r2SCAN run on Bi2CaO5 (Pbca, #61) finished: shear modulus = 40 GPa, Young's modulus = 104 GPa
r²SCAN+D4 run on SbSe (P-3m1, #164), (0001) facet finished: work function φ = 4.84 eV
r2SCAN run on Y2MnSbO7 (C2/m) finished: net magnetic moment μ = 0.00 μB per atom
r2SCAN run on Na2Mg5InSn2 (P63/mmc) finished: net magnetic moment μ = 0.00 μB per atom
r²SCAN+rVV10 run on calcium-ferrite-type CaGa2O4 (Pnma), (101) surface finished: γ_surf = 1.63 J m⁻²
r2SCAN run on CuPt2 (Pnma, #62), (2 0 3) facet finished: γ_surf = 1.68 J m⁻²
PBEsol run on La11Au12Bi16Sb (P-4) finished: enthalpy of formation = -0.77 eV atom⁻¹
r2SCAN run on Pt8Sm3Ge3 (C2/m, #12) finished: shear modulus = 44 GPa, Young's modulus = 121 GPa
r²SCAN+rVV10 run on Y4InN3 (P63/mmc), (0001) surface finished: γ_surf = 1.69 J m⁻²
r2SCAN run on TiMn2Se4 (Cm, #8) finished: largest atom-resolved magnetic moment = 4.21 Bohr magnetons, saturation magnetization = 0.00 T, unsigned degree of spin polarisation at EF = 71 %, energy by which FM order is favored over the best competing order = -69 meV per magnetic atom
r2SCAN run on InBi3S6 (P2_1/m, #11), (2 0 1) facet finished: γ_surf = 0.25 J m⁻²
r²SCAN+D4 run on rhombohedral bismuth(III) telluride (R-3m, #166) finished: volume per atom = 35.4 Å^3/atom [experiment: volume = 33.87 Å³/atom (diffraction)]
the study of a defect (r²SCAN, against HSE06's band edges, with one trapped carrier's self-interaction removed) run on monoclinic hafnia, La_Hf finished: energy of formation of the defect with the Fermi energy at the gap centre, in the growth limit that favours it = 1.19 eV
r²SCAN+rVV10 run on Ag3AsSe4 (Pmn2_1, #31), (0 1 0) facet finished: valence band maximum below the vacuum level = 5.32 eV
r²SCAN with the RPA's correction run on YZrN2 (R-3m), neutral N vacancy finished: formation energy of a neutral N vacancy including the random phase approximation correction = 4.08 eV
r2SCAN run on MoRbSbO6 (Ima2, #46), (0 1 1) facet (remark: perhaps lowered by a distortion) finished: γ_surf = 0.74 J m⁻²